Calculated properties

compound  symmetry  theory  atomic volume [Å³/atom]  expt.
HfN  P6_3/mmc  GGA-PBE  11.7  HfN (Fm-3m): volume 11.53 Å³/atom (diffraction)
WSeTe  Pm  PBE+D3(BJ)  22.1  -
SnGeSi2O8  Pm  SevenNet-0 (machine-learned potential)  9.5  -
YSc2N3  C2/m  PET-OMat-S (machine-learned potential)  12.6  -
Ni3Sn2Sb2  C2/m  SevenNet-0 (machine-learned potential)  18.6  -
HfTiGeSi3  C2  GGA-PBEsol  15.3  -
beta-Ge3N4  P63/m  GGA-PBEsol  12.6  -
Sn7Si  P-43m  PET-OMat-S (machine-learned potential)  34.5  -
Sn3SiSSe7  P1  r²SCAN  30.6  -
ZrTiO4  P2/c  rigid-ion Morse (force field)  12.8  -
MoSSe  Cm  r2SCAN+D3(BJ)  19.2  -
Al4Ga2NP2As3  Cm  LDA  19.1  -
L21 MnAu2Al  -  GGA-PBE  16.3  -
CSi2  C2/m  non-SCC DFTB (tight binding)  15.3  -
LaSn4  Cmcm  MACE-MPA-0 (machine-learned potential)  28.1  -
HfTiC2  P4/mmm  MACE-MPA-0 (machine-learned potential)  11.6  -
TiTaGe2Si2  F222  PET-MAD-S 1.6 (machine-learned potential)  14.9  -
Hf2SnS6  P-1  rev-vdW-DF2  22.7  -
AgBaF3  Pm-3m  GGA-PBE  19.1  -
wurtzite CdS  P6_3mc  r2SCAN+rVV10  25.0  volume 25.12 Å³/atom (diffraction)
Si2N2O  Cmc21  PET-OMat-S (machine-learned potential)  12.2  volume 11.81 Å³/atom (diffraction)
anti-rutile Ti2N  -  GGA-PBEsol  12.0  volume 12.37 Å³/atom (diffraction)
SnPbGe2Si2  Cm  GGA-PBEsol  26.1  -
AlB2P3  I-4m2  MACE-MPA-0 (machine-learned potential)  14.1  -
SnSiC2  Imm2  PET-MAD-S 1.6 (machine-learned potential)  13.6  -
BaSnZr2O6  Pmm2  GGA-PBEsol  14.5  -
YGa2AlN4  Pm  MACE-MPA-0 (machine-learned potential)  12.9  -
Hf2SnGeO8  Pm  GGA-PBE  11.7  -
Ta2NbSi6  C222  SevenNet-l3i5 (machine-learned potential)  14.7  -
Sn3GeSi4C8  R3m  PET-OMat-S (machine-learned potential)  12.9  -
In2TeSe  Cm  PET-MAD-S 1.6+D3(BJ) (machine-learned potential)  32.3  -
IrPtSi2  P2_1/m  GGA-PBE  14.9  -